DFT results

Crystal; Symmetry; System; expt.; Method; Remark; Result
ThScAl; P4mm; -; -; r²SCAN; -; "shear modulus 30 GPa; Young's modulus E 79 GPa"
hexagonal nickel antimonide; -; -; volume 17.22 Å³/atom (diffraction); r²SCAN; -; atomic volume 17.1 A^3/atom
MgCdGe2N4; Pc; -; -; r²SCAN+rVV10; -; magnetization M 0.00 μB/atom
YAlHf2O7; Cmcm, no. 63; O_i center; -; r²SCAN, against HSE06's band edges; -; "donor energy level below the bottom of the conduction band 4.39 eV; acceptor level above the VBM 2.54 eV; deepest defect level measured from the nearest band edge 2.54 eV"
VWAs4; C2/m; -; -; OFR2; -; "theoretical density 9.06 g/cc; density of states at the Fermi energy 0.61 per eV per atom"
pyrite-type palladium diarsenide; -; (100) slab; -; RPA, on RPBE's structures; -; RPA adsorption energy of OH 0.18 eV
Zn3Be13O16; I-43m, no. 217; -; -; r²SCAN; -; "theoretical density 3.82 g/cc; energy relative to the most stable decomposition products 96 meV per atom; crystal binding energy relative to isolated atoms 5.71 eV per atom"
MgZn3Se4; I-42m; (110) surface; -; r²SCAN; -; surface formation energy 0.45 J m-2
LiCrSiO4; Cmcm, no. 63; -; -; r²SCAN+U; -; magnetization M 0.00 μB/atom
Sr4OsN4; P-1, no. 2; -; -; r²SCAN; -; "theoretical density 6.13 g/cc; energy relative to the most stable decomposition products 136 meV per atom; crystal binding energy relative to isolated atoms 4.41 eV per atom"
silicon carbide; Pbam, no. 55; -; "SiC (phase not stated): shear modulus 168.3 GPa (298 K, sample density 3.128 g/cm3); SiC (α, P63mc): Young's modulus 410 GPa (ceramic)"; r²SCAN; -; "shear modulus 182 GPa; Young's modulus E 427 GPa"
NaLa3Zn4Sn4; P-6m2; -; -; GGA-PBEsol; -; atomic volume 24.0 A^3/atom
ZnMnTeO6; P42nm, no. 102; -; -; r²SCAN+U; -; atomic volume 10.4 A^3/atom
neodymium aluminate; Imma, no. 74; Li_i center; -; r²SCAN, against HSE06's band edges; 4f levels left out; "donor energy level below the bottom of the conduction band 0.27 eV; deepest defect level measured from the nearest band edge 0.27 eV"
Sc3NbN4; P63/mmc, no. 194; (10-10) slab; -; r²SCAN; -; surface formation energy 2.03 J m-2
Sc2Pd8Si3As2; Cmce, no. 64; -; -; r²SCAN; -; "shear modulus 53 GPa; Young's modulus E 141 GPa"
Hf3In2N2; R-3m; -; -; r²SCAN; -; atomic volume 16.4 A^3/atom
Ga(OH)2F; P-1, no. 2; (100) slab; -; r²SCAN+rVV10; about 0.6 eV less on a face of like energy; "EA (semi-local DFT) 4.55 eV; ionization potential (semilocal DFT) 9.20 eV"
La2Y5Hf6N15; Cm, no. 8; -; -; r²SCAN; -; magnetization M 0.00 μB/atom
Ba3Ca3Au2Si; P-62m, no. 189; (0001) slab; -; r²SCAN; -; surface formation energy 0.47 J m-2
SrCaHf2O6; R3, no. 146; -; -; r²SCAN+rVV10; -; formation energy from the elements -3.69 eV per atom
tetragonal trinickel phosphide; -; -; bulk modulus 195 GPa (295 K, synchrotron XRD in a diamond anvil cell with neon); r²SCAN; -; incompressibility 221 GPa
CsCuThSe3; Cmcm, no. 63; -; -; r²SCAN; -; magnetization M 0.00 μB/atom
GdCu8Cd3GaGe3Te4Se12; Pm, no. 6; -; -; r²SCAN+rVV10; -; "theoretical density 5.92 g/cc; energy relative to the most stable decomposition products 60 meV per atom; crystal binding energy relative to isolated atoms 3.53 eV per atom"
In6W2TeO18; P321; (10-11) surface; -; r²SCAN; -; surface formation energy 1.12 J m-2
ZnGaON; Pmn21, no. 31; -; -; HSE; -; magnetization M 0.00 μB/atom
AgVMoO5(TeO3); P21/c; -; -; r²SCAN; -; magnetization M 0.00 μB/atom
Mg3Ti4GeO12; R-3, no. 148; -; -; r²SCAN+rVV10; -; "hole self-trapping energy 0.33 eV; energy of the self-trapped hole level above the valence band maximum 1.06 eV"
CsCuHfSe3; Cmcm, no. 63; -; -; r²SCAN; -; "theoretical density 6.33 g/cc; energy relative to the most stable decomposition products -19 meV per atom; crystal binding energy relative to isolated atoms 4.40 eV per atom"
Bi2MgTe4; R-3m, no. 166; (0001) slab; -; r²SCAN+rVV10; -; surface formation energy 0.15 J m-2
CdFe15TiGe7O32; Cm, no. 8; -; -; HSE; -; "theoretical density 5.50 g/cc; energy relative to the most stable decomposition products 28 meV per atom"
Sr3CuNb2O9; C2/m, no. 12; -; -; r²SCAN+U+rVV10; -; "theoretical density 5.67 g/cc; energy relative to the most stable decomposition products 5 meV per atom"